DFT results

[GGA-PBEsol] Sc3NiAl4 (space group Im-3m): density of states within about 0.4 eV of the Fermi energy = 0.681 states/eV per atom, frequency of the highest optical mode at Γ in the computed cell = 375.6 cm-1
[rSCAN] Ag3P (space group Pmmn): density of states within about 0.2 eV of the Fermi energy = 0.168 states/eV per atom
[SCAN+rVV10] Hf6TeSe3 (space group Amm2): cell volume per atom = 22.0 A^3/atom
[r²SCAN] otavite (CdCO3) (space group R-3c), at 1.5 GPa: a = 4.954 Å, unit-cell edge length c = 16.11 Å, ρ_calc = 5.017 g cm⁻³, mean nearest-neighbor separation = 1.490 Å, min. Cd–1NN distance = 2.293 Å, d_max from Cd to its first coordination shell = 2.293 Å [experimental value: CdCO3 (R-3c) at ambient pressure: a = 4.92, c = 16.295 Å (powder XRD); CdCO3 (otavite, R-3c) at ambient pressure: density 5.03 g/cm³ (calculated from X-ray cell)]
[r²SCAN] SrSnTe2 (space group Cm): direction-averaged hole mass m_h (harmonic mean) = 0.199 m_0
[GGA-PBEsol] YGe2TaO8 (space group I-4m2): elastic modulus C13 = 131.6 GPa, elastic modulus C33 = 452.5 GPa, elastic modulus C44 = 78.60 GPa, VRH Poisson's ratio = 0.315, longitudinal wave velocity of the polycrystalline aggregate = 6.998 km s⁻¹, S-wave velocity of the polycrystalline material = 3.634 km s⁻¹
[PET-OMat-S (machine-learned potential)] cubic Laves phase NbCr2, +2.4% uniaxial strain parallel to [110]: cell volume per atom = 14.1 A^3/atom [experimental value: unstrained NbCr2 (Fd-3m): volume 14.13 Å³/atom (diffraction)]
[v2-sregTM] Sr3CuAg2As3 (space group R32): density of states within about 0.2 eV of the Fermi energy = 0.191 states/eV per atom
[GGA-PBEsol] GaB2As3 (space group Imm2): cell volume per atom = 16.2 A^3/atom
[r²SCAN] Ge2N2O (space group Cmc21), +1.6% biaxial strain in the (001) plane, other dimensions held: lowest optical-branch frequency at the BZ center (negative for an imaginary mode) = 144.6 cm-1, orientationally averaged electronic relative permittivity ε_r,∞ = 3.832, polarization-averaged long-wavelength refractive index = 1.958 [experimental value: Ge2N2O (phase not stated): refractive index 1.8 (film, GeO2 layer nitrided by long ammonia anneal)]
[GGA-PBEsol] SrBi2O6 (space group P-31m): ε_s = 11.7
[r²SCAN] KAsF6 (space group R-3), +1.5% uniaxial strain along [0001]: E(ε) − E(0) = 0.352 meV per atom, σ (uniaxial, tension positive) = 0.539 GPa
[HSE] Pd2CuSn4 (space group R-3m), -1.6% (10-10) biaxial strain: cell volume per atom = 20.5 A^3/atom
[MACE-MPA-0 (machine-learned potential)] Cs4Cu4TeSe3 (space group Cm): S-wave velocity of the polycrystalline material = 1.093 km s⁻¹, θ_D^el = 107.3 K
[GGA-PBEsol] Na2LaO6I (space group R-3), -1% (11-20) biaxial strain: ε_s = 16.1
[GGA-PBEsol] Sc3NiAl5 (space group P-62m): density of states within about 0.2 eV of the Fermi energy = 0.364 states/eV per atom, arithmetic mean of the Voigt and Reuss shear moduli = 69.37 GPa, Hill Young's modulus E_H = 168.1 GPa, elastic modulus C11 = 177.3 GPa, elastic modulus C12 = 51.61 GPa, elastic modulus C13 = 66.00 GPa